First-principles data

crystal, symmetry, functional, V/N [Å³/atom], lab value
Gd₂MnO₆, I4̄2m, GGA-PBE, 14.3, -
BNa₃S₃, Cc, GGA-PBE, 22.9, BNa3S3 (C2/c): volume 20.90 Å³/atom (diffraction)
Cl₂Mn, P1̄, GGA-PBE, 23.0, -
K3MnO3, P-1, r²SCAN, 18.0, K3MnO3 (P21/c): volume 18.13 Å³/atom (diffraction)
Mn₃O₈Ti₃, P222₁, r²SCAN+U, 11.6, -
Ir₂Li₂O₇Sr, I4/mmm, r²SCAN, 11.2, -
CeIrPt₂Si₂, Cmmm, GGA-PBE, 17.3, -
BaCuF4, R-3, GGA-PBE, 16.7, BaCuF4 (Cmc21): volume 14.46 Å³/atom (diffraction)
Eu₂IP, R3̄m, r²SCAN, 31.9, volume 32.98 Å³/atom (diffraction)
BrIrTe, R3m, r²SCAN+rVV10, 25.7, -
Ag₂BaLi₂S₃, P4̄m2, HSE, 20.3, -
LiNa₂O₄V, Pc, GGA-PBE, 13.6, -
Ni2PdI6, P-31m, r²SCAN+rVV10, 29.6, -
Sc4CuAg3, Im-3m, GGA-PBE, 19.6, -
Ag₅Te₃Tl, P2₁/m, GGA-PBE, 26.0, -
Y2Zr5O13, P1, GGA-PBE, 12.2, -
O₂PdRb₂, Immm, r²SCAN+rVV10, 17.5, -
C₃GeP, C2/m, r²SCAN+rVV10, 15.7, -
GaInS₄Si, I4̄, r²SCAN, 25.8, -
Ni3Sn-type Al₃La, P6₃/mmc, GGA-PBE, 22.4, -
BiHgMg₂Pd₄, P4/mmm, r²SCAN, 17.4, -
B₂CaGa₂O₇, R32, r²SCAN, 13.7, -
wurtzstannite Cu₂Se₄SiZn, -, r²SCAN+rVV10, 20.8, -
Co₂F₆K, Imma, r²SCAN+U, 15.0, -
LaLi₂LuSn₂, P3̄m1, r²SCAN, 24.4, -
Ge₄O₁₆Rb₄Si₃, R3m, r²SCAN, 15.7, -
AgLa₂Mg, Fm3̄m, r²SCAN, 29.7, -
AsCl₅Mn₄, P1̄, r²SCAN+U+rVV10, 23.3, -
B₂LuOs, Pnma, r²SCAN, 11.9, -
NaO₄Tc, I4̄2m, r²SCAN, 14.8, -
SmBO3, Pnma, GGA-PBE, 11.6, SmBO3 (P1): volume 11.80 Å³/atom (diffraction)
CNb₂Ti₃, I4/mmm, r²SCAN, 15.3, -